Simulation summary

interstitial H in amorphous In-Ga oxide (In:Ga = 1:2) (charge -1, as a hydroxyl whose O is bonded to Ga at 1.83 Å, In at 2.19 Å, with the next O 1.96 Å from H) was studied in r²SCAN (remark: a learned potential made the glass; this method's wavenumbers just missed their lab check), where its harmonic O–H stretch wavenumber equals 3523 cm⁻¹, its bond length d(O-H) equals 0.974 Å and its net charge on H by Bader partitioning equals 0.62 e.
Ta3I7 in Cmce was studied in rev-vdW-DF2, where its mean atomic volume equals 35.1 Å3/atom. Experimentally, it has a volume of 34.08 Å³/atom (diffraction).
Ga on Si's site in diamond cubic Si in Fd-3m was studied in DD-RSH-CAM, where its shortest Ga–Si bond length, q = 0 equals 2.38 Å and its off-center distance of the Ga dopant, charge state 0 equals 0.02 Å.
Within rev-vdW-DF2//r2SCAN+rVV10, an inhibitor layer of bis(dimethylamino)dimethylsilane (bound by SiMe2(NMe2)2 → SiC4H12N* + C2H6N*) on bare C54-TiSi2(001) (1.57 nm² cell) (remark: r2SCAN+rVV10 missed its lab check on layers' densities and losses; the slab has a lower form) is found to have an areal density at saturation (limit: no sites left, or further molecules bound more than 0.6 eV less strongly than the first) of 1.3 molecules per nm².
La-doped polar orthorhombic (Pca2_1) ZrO2 with La on 6.25% of cation sites, compensating vacancies on 1.56% and uncompensated vacancies on 3.12% of the O sites (stress-free, Zr30La2O61 SQS supercell, one configuration) was studied in r²SCAN (remark: not checked against measurements; the gap is narrow, which makes responses unsure), where its B_H equals 187 GPa and its Hill average of the shear modulus, μ_H equals 93 GPa.
a perovskite cell of 8 CaTiO3 units with 2 of its titanium atoms replaced by tin (single-domain crystal at 0 K modeled by one zero-stress SQS, strain held fixed, space group P21, pseudocubic lattice constants a ≤ b ≤ c) was studied in r2SCAN+rVV10 with PBEsol's Born charges and ε∞ (remark: this method missed its lab check; a very soft mode makes the permittivity uncertain along one axis; functionals disagree over twofold along one direction; r2SCAN+rVV10 overestimates undoped CaTiO3's permittivity), where its static relative permittivity ε_r (lowest principal value) equals 113, its middle eigenvalue of the static dielectric tensor equals 150 and its highest principal value of the static permittivity tensor equals 440.
Within r2SCAN-D4//ωB97X-D3(BJ), electron-impact ion-pair formation from gas-phase Pt(O2CH) giving Pt⁺ + O2CH⁻ (remark: not checked against measurements; includes a large, rough spin-orbit shift) is found to have a minimum energy thermochemically required for the reaction at 0 K of 8.99 eV.
BaMgGe in P4/nmm (r2SCAN structure) was studied in HSE06 + Boltzmann transport with a constant relaxation time (remark: the same calculation in r2SCAN missed its lab check on Hall coefficients for a constant mean free path; its Fermi surface is small, so slight doping could change this greatly; the mean Hall coefficient's sign depends on the scattering that is assumed; so anisotropic that a polycrystal's value can lie far from the mean), where its ordinary low-field Hall coefficient R_H for B ∥ a at 295 K (negative for electrons) equals -21.3 ×10⁻¹⁰ m³/C, its normal Hall coefficient at 295 K in a weak magnetic field parallel to c (negative for n-type conduction) equals -58.1 ×10⁻¹⁰ m³/C and its ordinary R_H at 295 K (low-field limit, directional average, negative if electron-like) equals -33.6 ×10⁻¹⁰ m³/C.